{"compound": "CoO2", "space_group": "Pnma", "method": "r²SCAN", "volume [Å³ per atom]": 9.1, "measured": "CoO2 (Cm): volume = 10.12 Å³/atom (diffraction)"}
{"compound": "TlCs3F6", "space_group": "R-3, #148", "method": "HSE06", "calculated band gap [eV]": 5.69}